Computed values

Task: estimate the DFT (r2SCAN) result for Cr₂NbC₂N [Amm2, No. 38] (lattice parameters set to NbW₂C₂N values).
Answer: density of electronic states g(E) within roughly 0.2 eV on either side of the Fermi level 0.303 states/eV per atom

Task: estimate the DFT (r2SCAN) result for NiFe₅ [P4/mmm, No. 123] (uniaxially strained by -3% along [001]) (remark: not the ground state).
Answer: density of electronic states g(E) within roughly 0.2 eV on either side of the Fermi level 0.750 states/eV per atom, spin polarization near the Fermi level -64.20 %, maximum atom-resolved spin moment 2.895 Bohr magnetons, elastic strain energy 5.419 meV/atom and uniaxial stress (+ tensile, − compressive) -4.248 GPa

Q: What does HSE03 give for Co₂MnMg [P4/mmm, No. 123] (-0.75% (001) biaxial strain) (remark: doubtful: it relaxed to a cell whose proportions differ from the given one's by over 8%)?
A: The density of electronic states g(E) within roughly 0.2 eV on either side of the Fermi level is 0.448 states/eV per atom, the spin polarization near the Fermi level is -33.17 %, the maximum atom-resolved spin moment is 4.101 Bohr magnetons, the elastic strain energy is 0.512 meV/atom and the mean biaxial stress (tension positive) is -0.848 GPa.

Q: What does DFT (r2SCAN) give for AuV₄SiC₂ [P6̄m2, No. 187] (remark: doubtful: the average over energy may be far from the value at the Fermi level itself, and can even change the other way)?
A: The density of electronic states g(E) within roughly 0.2 eV on either side of the Fermi level is 0.648 states/eV per atom.

Task: estimate the r²SCAN+rVV10 result for AlBAsSb [R3m, No. 160].
Answer: density of electronic states g(E) within roughly 0.2 eV on either side of the Fermi level 0.161 states/eV per atom and average Fermi velocity 4.099 10⁵ m/s

Task: estimate the hybrid DFT (HSE06) result for NiHfP [P6̄m2, No. 187] (-1.2% (0001) biaxial strain).
Answer: density of electronic states g(E) within roughly 0.2 eV on either side of the Fermi level 0.414 states/eV per atom, average Fermi velocity 5.465 10⁵ m/s, elastic strain energy 6.115 meV/atom and mean biaxial stress (tension positive) -5.739 GPa

Q: What does hybrid DFT (HSE06) give for Al₃Ru₂Ca [P4/mmm, No. 123]?
A: The density of electronic states g(E) within roughly 0.2 eV on either side of the Fermi level is 0.351 states/eV per atom, the shear modulus (VRH average) is 82.20 GPa, the Young's modulus (Voigt–Reuss–Hill average) is 198.5 GPa, the stiffness matrix element C11 is 260.2 GPa, the stiffness matrix element C12 is 69.04 GPa and the stiffness matrix element C13 is 60.31 GPa.

Q: What does WC give for IrNbMoTi [F4̄3m, No. 216] (lattice parameters set to TiTaNbIr values)?
A: The density of electronic states g(E) within roughly 0.2 eV on either side of the Fermi level is 0.679 states/eV per atom and the average Fermi velocity is 2.843 10⁵ m/s.

Q: What does hybrid DFT (HSE06) give for WTiNbSi₆ [P2, No. 3]?
A: The density of electronic states g(E) within roughly 0.2 eV on either side of the Fermi level is 0.270 states/eV per atom.

Q: What does DFT-PBEsol give for MoNiO₃ [R3̄, No. 148] (+2% (0001) biaxial strain)?
A: The density of electronic states g(E) within roughly 0.2 eV on either side of the Fermi level is 0.435 states/eV per atom, the spin polarization near the Fermi level is 20.01 %, the maximum atom-resolved spin moment is 1.088 Bohr magnetons, the elastic strain energy is 6.982 meV/atom and the mean biaxial stress (tension positive) is 5.365 GPa.

Q: What does r²SCAN+rVV10 give for CoGe₂ [Pnnm, No. 58]?
A: The density of electronic states g(E) within roughly 0.2 eV on either side of the Fermi level is 0.416 states/eV per atom.

Q: What does OFR2 give for GaPtW₆ [Pm3̄, No. 200] (remark: doubtful)?
A: The density of electronic states g(E) within roughly 0.2 eV on either side of the Fermi level is 0.457 states/eV per atom.

Q: What does r²SCAN-L give for Cu₄RuTi [F4̄3m, No. 216]?
A: The density of electronic states g(E) within roughly 0.2 eV on either side of the Fermi level is 1.043 states/eV per atom.

Q: What does hybrid DFT (HSE06) give for InTi₃ [I4/mmm, No. 139] (+2% strain along [001], no Poisson relaxation)?
A: The density of electronic states g(E) within roughly 0.2 eV on either side of the Fermi level is 0.543 states/eV per atom, the average Fermi velocity is 4.008 10⁵ m/s, the elastic strain energy is 4.625 meV/atom and the uniaxial stress (+ tensile, − compressive) is 4.177 GPa.

Q: What does DFT-PBEsol give for Zr₃ScO [Pm3̄m, No. 221]?
A: The density of electronic states g(E) within roughly 0.2 eV on either side of the Fermi level is 0.984 states/eV per atom, the shear modulus (VRH average) is 65.01 GPa, the Young's modulus (Voigt–Reuss–Hill average) is 166.4 GPa, the stiffness matrix element C11 is 200.0 GPa, the stiffness matrix element C12 is 89.04 GPa and the stiffness matrix element C44 is 72.27 GPa.

Q: What does hybrid DFT (HSE06) give for Zr₂ScMg [Pmm2, No. 25]?
A: The density of electronic states g(E) within roughly 0.2 eV on either side of the Fermi level is 0.620 states/eV per atom and the average Fermi velocity is 3.000 10⁵ m/s.

Q: What does DFT (LDA) give for HfCu₂P₂ [P3̄m1, No. 164]?
A: The density of electronic states g(E) within roughly 0.2 eV on either side of the Fermi level is 0.130 states/eV per atom.

Q: What does hybrid DFT (HSE06) give for SrCaAu2Ga2 [P-3m1] (+1.5% uniaxial strain along [1-100], other dimensions held)?
A: The density of electronic states g(E) within roughly 0.2 eV on either side of the Fermi level is 0.441 states/eV per atom, the elastic strain energy is 1.658 meV/atom and the uniaxial stress (+ tensile, − compressive) is 1.584 GPa.

Task: estimate the DFT (r2SCAN) result for ordered In₀.₂Ga₀.₈As₀.₆Sb₀.₄ [R3m, No. 160].
Answer: density of electronic states g(E) within roughly 0.2 eV on either side of the Fermi level 0.021 states/eV per atom

Task: estimate the DFT (r2SCAN) result for Heusler FeCo₂Si (uniaxially strained by -1.2% along [001]).
Answer: density of electronic states g(E) within roughly 0.2 eV on either side of the Fermi level 0.185 states/eV per atom, average Fermi velocity 8.687 10⁵ m/s, spin polarization near the Fermi level 53.82 %, maximum atom-resolved spin moment 3.127 Bohr magnetons, elastic strain energy 1.123 meV/atom and uniaxial stress (+ tensile, − compressive) -2.910 GPa
As measured, unstrained FeCo2Si (L2_1 full Heusler, Fm-3m) has an ordered moment of 2.6 μB (for Fe, 300 K, XMCD at L2).

Q: What does MS-PBEl give for CdZnZrY [I4/mmm, No. 139]?
A: The density of electronic states g(E) within roughly 0.2 eV on either side of the Fermi level is 0.864 states/eV per atom.

Q: What does hybrid DFT (HSE06) give for CuAl2-type Fe₂B?
A: The density of electronic states g(E) within roughly 0.2 eV on either side of the Fermi level is 0.290 states/eV per atom, the spin polarization near the Fermi level is -15.35 % and the maximum atom-resolved spin moment is 2.940 Bohr magnetons.
Measurements on it find an ordered moment of 1.9 μB (tetragonal CuAl2-type, for Fe).

Q: What does DFT-PBEsol give for Ti₄BN₃ [Pm3̄m, No. 221] (lattice parameters set to Hf₄BN₃ values)?
A: The density of electronic states g(E) within roughly 0.2 eV on either side of the Fermi level is 0.462 states/eV per atom.

Q: What does mBEEF give for SnIrBaO₆ [P312, No. 149] (remark: not the ground state)?
A: The density of electronic states g(E) within roughly 0.2 eV on either side of the Fermi level is 0.204 states/eV per atom, the spin polarization near the Fermi level is 82.82 % and the maximum atom-resolved spin moment is 1.494 Bohr magnetons.